DFT (LDA) predicts that InZnBa2 (Fm-3m, no. 225) has an average volume per atom of 33.1 Å³/atom.
SevenNet-0 (machine-learned potential) predicts that BiPbPtO6 (P312, no. 149) (+1.2% biaxial strain parallel to (0001)) has an average volume per atom of 15.3 Å³/atom.
hybrid DFT (HSE06) gives In2Ga2AlSb5 (Imm2) an average volume per atom of 31.3 Å³/atom.
BEEF-vdW predicts that Zn2Hg4S3Se3 (P3m1, no. 156) has an average volume per atom of 27.2 Å³/atom.
WC predicts that SnSi3 (P-4m2, no. 115) has an average volume per atom of 23.2 Å³/atom.
PBEsol+D3(BJ) predicts that SnBaSb2O8 (P-3m1, no. 164) has an average volume per atom of 17.3 Å³/atom.
When SrMoO4 (I41/a) is measured, the volume is 14.59 Å³/atom (diffraction). DFT (r2SCAN) gives SrMoO4 (I41/amd) an average volume per atom of 16.8 Å³/atom.
rev-vdW-DF2 predicts that ZrPtGa (P63/mmc) (+1.5% uniaxial strain along [11-20]) has an average volume per atom of 17.4 Å³/atom.